Computed values

monoclinic MgB2O4 (magnesium metaborate) (#15) | r²SCAN | net moment 0.0 μB/atom
monoclinic LiAgGaF5 (#15) | r²SCAN | net moment 0.0 μB/atom
cubic FeBe3 (#221) | OFR2 (remark: the magnetic order is undecided) | net moment 0.4 μB/atom
tetragonal ordered Ga0.5Al0.5Sb (#115) | r²SCAN+rVV10 | net moment 0.0 μB/atom
tetragonal Sr5Mn5O13 (#83) | r²SCAN+U | net moment 0.0 μB/atom
tetragonal Y2SiTe (#141) | r²SCAN | net moment 0.0 μB/atom
monoclinic SiO2 (silica) (#8) | r²SCAN | net moment 0.0 μB/atom
KPaO3 (Pm-3m) | r²SCAN | net moment 0.0 μB/atom
c-boron nitride | r²SCAN | net moment 0.0 μB/atom
tetragonal ordered Hf0.5Ti0.5C (#141) | r²SCAN | net moment 0.0 μB/atom
orthorhombic Cs2Th2Te5 (#64) | r²SCAN+rVV10 | net moment 0.0 μB/atom
hexagonal Ti3Rh2In3 (#189) | r²SCAN | net moment 0.0 μB/atom
monoclinic Mg3(BO3)(OH)2F (#6) | r²SCAN+rVV10 | net moment 0.0 μB/atom
tetragonal Ag3BiTe4 (#121) | r²SCAN+rVV10 | net moment 0.0 μB/atom
cubic YZrFe4 (#216) | r²SCAN | net moment 1.2 μB/atom
hexagonal Hf4Al3 (#191) | r²SCAN | net moment 0.0 μB/atom
rhombohedral Y2NiZn16 (#160) | r²SCAN | net moment 0.0 μB/atom
tetragonal Mn5Al (#123) | r²SCAN | net moment 0.0 μB/atom
orthorhombic Nd2Os2Ga (#71) | r²SCAN (remark: 4f moments left out) | net moment 0.0 μB/atom
tetragonal Ag2MgGeO4 (#82) | r²SCAN | net moment 0.0 μB/atom
hexagonal LuFe6Sn6 (#191) | r²SCAN | net moment 0.0 μB/atom
Heusler Co2FeGe | r²SCAN | net moment 1.5 μB/atom; vs experiment: saturation moment per atom = 1.427 μB (polycrystal, 1.8 K, VSM)
double perovskite NaLa2OsO6 | r²SCAN | net moment 0.0 μB/atom
Cu2InGaTe4 (I-4) | r²SCAN+rVV10 | net moment 0.0 μB/atom
cubic cesium potassium antimonide | r²SCAN+rVV10 | net moment 0.0 μB/atom
tetragonal Y2Zr8O19 (#115) | r²SCAN | net moment 0.0 μB/atom
cubic YInO3 (yttrium indium oxide) (#221) | HSE | net moment 0.0 μB/atom
Mn3FeSi4 (R3) | r²SCAN | net moment 0.9 μB/atom
trigonal ordered CdSe0.8S0.2 (#156) | r²SCAN+rVV10 | net moment 0.0 μB/atom
trigonal NaAgCdSe2 (#156) | r²SCAN | net moment 0.0 μB/atom
hexagonal ordered W0.75Mo0.25S2 (#187) | r²SCAN+rVV10 | net moment 0.0 μB/atom
tetragonal Cs2V4O9 (#122) | r²SCAN | net moment 0.0 μB/atom